Calculated properties

HSE06 gives a neutral Cu-site vacancy (V_Cu) (8-fold site) in tetragonal Cu₆LaSi₂ in P4/mmm, no. 123 (36 atoms per supercell, pure elements as reference) (remark: doubtful: it includes the strain energy of another functional's geometry) an energy of formation of 0.69 eV.
r²SCAN gives the (101̄0) face of hexagonal SnIrLu in P6̄2m, no. 189 (slab thickness = 6.4 Å) a γ_surf of 1.57 J m-2.
PBEsol predicts that a neutral Mg vacancy in MgFe3C in Pm-3m (35-atom cell) has an average nearest-neighbor outward relaxation at the defect site of -0.047 Å and a largest displacement of a host atom of 0.047 Å.
PBEsol predicts that the (11-20) surface of InSiO3 in P-31m (9.5 Å film) has a CBM depth below vacuum of 4.80 eV.
WC gives the (010) face of monoclinic Ga₄BNP₄ in Cm, no. 8 (slab thickness = 3.6 Å) an ionization potential (IP) of 5.47 eV.
PBEsol gives orthorhombic Al₂GaSc₃P₆ in C222, no. 21 (remark: doubtful: the cell and its end members may not have kept one structure) an enthalpy of mixing ΔH_mix from the C222 end members Ga₂AlP₃ and Sc₂AlP₃ of -20.55 meV atom⁻¹.
HSE06 predicts that trigonal Mn₈Ta₃Hf in P3m1, no. 156 (remark: doubtful: the cells may be in different spin or electronic states, so their differences needn't come from the stated change) has a density of states within about 0.4 eV of the Fermi energy of 0.485 states/eV per atom and a spin polarisation in the vicinity of the Fermi level of 6.55 %.
r²SCAN gives monoclinic BiIn₂Se₃S in C2/m, no. 12 a density of 5.861 g/cm^3, a mean NN distance of 2.700 Å, a lattice parameter a of 14.31 Å, a cell parameter along the b axis of 8.248 Å, a c-axis length of 8.343 Å and a β (conventional cell) of 125.5 degrees.
PET-OMat-S+D3(BJ) (machine-learned potential) gives triclinic AsTeS₂ in P1, no. 1 (remark: doubtful: it relaxed to a cell whose proportions differ from the given one's by over 8%) a heat of formation of -0.08 eV per atom.
As measured, LuOBr (P4/nmm) has a volume of 19.73 Å³/atom (293 K, diffraction). optB88-vdW gives rhombohedral LuOBr in R3̄m, no. 166 (remark: doubtful: the cell isn't fully relaxed) an atomic volume of 19.9 Å3/atom.
HISS gives the (100) face of monoclinic Nb₃Ta₈ in C2/m, no. 12 (slab thickness = 7.7 Å) a work function of 3.84 eV.
r²SCAN gives trigonal PdBaSbO₆ in P312, no. 149 a heat of formation of -1.47 eV per atom.
WC gives the (100) face of orthorhombic Ag₂Au in Immm, no. 71 (slab thickness = 7.1 Å) (remark: doubtful: it includes the strain energy of another functional's geometry) a γ_surf of 1.22 J m-2.
HSE06 predicts that the (100) surface of Rb3AuSn4 in Pmmn (7.1 Å film) has a calculated band gap of 1.31 eV.
r²SCAN gives La4AsPSe2 in C2 an atomic volume of 28.7 Å3/atom.
PBEsol gives the (101̄1) face of rhombohedral IrRu₄ in R3̄m, no. 166 (slab thickness = 4.6 Å) a work function of 4.79 eV.
When undoped SrSnO3 (Pnma) is measured, the band gap is 3.93 eV. HSE06 predicts that a neutral H interstitial in SrSnO3 in P21/m (30-atom cell) has a calculated largest energy gap near the Fermi level of 2.231 eV, a calculated ε(lowest unoccupied) − ε(highest occupied) of 1.049 eV, a cell spin magnetic moment of 1 Bohr magnetons and a maximum local spin moment of 0.191 Bohr magnetons.
HSE06+D3(BJ) gives a neutral I vacancy in CrI3 in P-31m (24-atom cell, Cr-rich) (remark: doubtful: it includes the strain energy of another functional's geometry) an energy of formation of 0.87 eV.
r²SCAN+rVV10 gives Co at the Mg position (Co_Mg) in cubic Mg₆Si₂N in Fm3̄m, no. 225 (1 of 48 replaced) (remark: doubtful) a substitution energy E_sub of 1.37 eV.
PBEsol gives the (112̄0) face of hexagonal CuAuV₄C₂ in P6̄m2, no. 187 (slab thickness = 7.2 Å) a work function of 4.15 eV.
r²SCAN gives a neutral native Hf interstitial (Hfᵢ) in cubic Hf₄BC₃ in Pm3̄m, no. 221 (32 atoms/cell) a largest displacement of a host atom of 0.548 Å.
PBEsol gives Sb at the Hf position (Sb_Hf) (site 1 of 2) in orthorhombic VTiHf₂O₈ in Pmmm, no. 47 (1 of 6 replaced) a density of states within about 0.4 eV of the Fermi energy of 0.300 states/eV per atom, a spin polarisation in the vicinity of the Fermi level of 76.91 %, a cell spin magnetic moment of 4 Bohr magnetons and a maximum local spin moment of 1.042 Bohr magnetons.
GW (G0W0@PBEsol) gives an ultrathin sheet of monoclinic Sn₂Zr₂S₇Se in Pm, no. 6 (1 ML) a calculated band gap of 1.51 eV.
HSE06 gives the (110) surface of Sc4AuSe3 in P2/c (9.8 Å film) a work function of 3.15 eV.